Calculated properties

formula, symmetry, case, functional, remark, result, observed
CsO, Immm, at 1 GPa, AM05, -, mean atomic volume 24.9 Å3/atom, CsO (Immm) at ambient pressure: volume = 26.11 Å³/atom (diffraction)
TiZrSe4, R-3m, at 10 GPa, r²SCAN, -, mean atomic volume 19.1 Å3/atom, TiZrSe4 (P2/m) at ambient pressure: volume = 23.13 Å³/atom (diffraction)
HfTiSi2, P21/m, -, GGA-PBE, -, lattice constant a 5.141 Å; b lattice parameter 3.713 Å; unit-cell parameter c 6.750 Å; D_calc 7.282 g/cm³; ⟨dNN⟩ 2.537 Å; lattice angle β of the conventional cell 90.96 deg, -
In2O3, C2/m, biaxially strained by -2% in the (100) plane, PET-OMAD-S+D3(BJ) (machine-learned potential), -, mean atomic volume 12.7 Å3/atom, unstrained In2O3 (R-3c): volume = 12.61 Å³/atom (diffraction)
Pt2CoHfSi4, Pm, -, GGA-PBEsol, -, average Pt-site bond length (first coordination sphere) 2.715 Å, -
orthorhombic NiTiSi, Pnma, biaxially strained by +1.5% in the (100) plane, PET-MAD-S 1.6 (machine-learned potential), -, strain energy per atom 5.374 meV per atom; mean biaxial stress (tension positive) 4.336 GPa, -
PbSi2Ge3, C2221, -, rSCAN, doubtful: it includes the strain energy of another functional's geometry, relative energy E_rel (reference: I-4m2 ordering) -22.14 meV per atom, -
InGa2AlAs4, P-4m2, -2.4% uniaxial strain along [100], PW91, -, mean atomic volume 24.7 Å3/atom, -
NbW3Si8, C2/m, -, PET-OMat-S (machine-learned potential), -, mean atomic volume 13.9 Å3/atom, -
NbMoAs2, P-6m2, +2.4% shear strain between [1-100] and [11-20], PBE+SOC, -, D(E) averaged from about 0.2 eV below to about 0.2 eV above EF 0.712 states/eV per atom, -
NaK2Cl3, P3m1, "P3m1 configuration, 33% heteroatomic pairs", SevenNet-l3i5 (machine-learned potential), -, energy relative to the P-3m1 ordering with 33% unlike pairs 0.000 meV per atom, -
Sn3GeO8, Cmmm, -, PET-OMAD-S (machine-learned potential), -, mean atomic volume 11.5 Å3/atom, -
C2GeSi, C2/m, -, GGA-PBE, -, lattice constant a 9.358 Å; b lattice parameter 2.777 Å; unit-cell parameter c 7.015 Å; D_calc 4.560 g/cm³; ⟨dNN⟩ 1.786 Å; lattice angle β of the conventional cell 94.56 deg, -
AlGaInSb3, P3m1, -, PBE+D3(BJ), -, mean atomic volume 30.8 Å3/atom, -
InGaAl2Sb4, Cm, -, r²SCAN, -, CBM effective mass 0.07 m0, -
IrTaO4, P21/c, at a pressure of 15 GPa, GGA-PBEsol, -, mean atomic volume 9.7 Å3/atom, -